formula, space group, case, functional, remark, result, lab value
BaSr2CaSe4, P2/m, -, r2SCAN+rVV10, -, Ba RMS displacement per axis at 298 K 0.093 Å; Sr RMS displacement per axis at 298 K 0.098 Å; Ca RMS displacement per axis at 298 K 0.109 Å; Se RMS displacement per axis at 298 K 0.099 Å, -
NiFeO(PO4), Pnma, at 600 K, r2SCAN+U, -, κL along a in a single 100 nm grain 1.9 W/(m·K); b-axis κph within one 100 nm crystallite 2.8 W/(m·K); c-axis lattice thermal conductivity of a single 100 nm grain 2.1 W/(m·K), -
CuLaO3, Ama2, -, r²SCAN, -, atomic volume 13.9 Å³/atom, CuLaO3 (P4/mmm): volume 11.59 Å³/atom (diffraction)
As2O5, P41212, at 600 K, r²SCAN, -, lattice heat conductivity 2.5 W/(m·K); isotopically pure lattice thermal conductivity 2.6 W/(m·K); polycrystalline lattice thermal conductivity (100 nm grain size) 2.3 W/(m·K); phonon thermal diffusivity 0.85 mm²/s; isochoric heat capacity Cv 3.00 MJ/(m³ K); anharmonic phonon line width in % of frequency (heat-capacity-weighted average) 4.3, -
K2NaAlAs2, Ibam, -, r2SCAN+rVV10, -, mean on-site interatomic force constant (IFC) for K 29 N/m; mean on-site interatomic force constant (IFC) for Na 48 N/m; mean on-site interatomic force constant (IFC) for Al 125 N/m; mean on-site interatomic force constant (IFC) for As 97 N/m, -
BaYCuSe3, Cmcm, electrons, HSE06+SOC, -, Seebeck coefficient S at T = 600 K and doping concentration 1e+18 cm⁻³ -509 μV/K; Seebeck coefficient S at T = 600 K and doping concentration 1e+19 cm⁻³ -313 μV/K; Seebeck coefficient S at T = 600 K and doping concentration 1e+20 cm⁻³ -135 μV/K, -
HIO4Zn, Cc, -, r²SCAN, -, powder d_eff 2.64 pm/V; maximum SHG coefficient d for parallel pump and harmonic polarizations 3.89 pm/V; Miller δ 0.206 pm/V, -
K3Nb3O13Si2, P-62c, -, r²SCAN, has imaginary modes, minimum phonon frequency (negative if imaginary) -207 cm-1; high-frequency edge of the phonon DOS 1152 cm-1; highest LO phonon frequency at Γ 1152 cm-1, -
tetragonal sodium tetrathioantimonate, P-42_1c, -, r²SCAN, -, centroid of the Na-projected phonon DOS 124 cm-1; centroid of the Sb-projected phonon DOS 163 cm-1; centroid of the S-projected phonon DOS 204 cm-1, -
CrMnO8P2, P2_1/m, evaluated at temperature T = 600 K, r2SCAN+U, -, wavenumber below which vibrational modes carry 50% of the heat current 70 cm-1; wavenumber below which vibrational modes carry 90% of the heat current 185 cm-1, -
KHC3O2, P21/c, -, r²SCAN, -, K RMS displacement per axis at 0 K 0.064 Å; H RMS displacement per axis at 0 K 0.137 Å; C RMS displacement per axis at 0 K 0.064 Å; O RMS displacement per axis at 0 K 0.073 Å, -
α-lithium aluminium oxide, -, evaluated at temperature T = 300 K, r²SCAN, -, median mean free path (MFP) of heat-conducting phonons 16 nm; median phonon group velocity (heat-carrying modes) 5.8 km/s; median phonon scattering time for heat-carrying modes 2.8 ps, -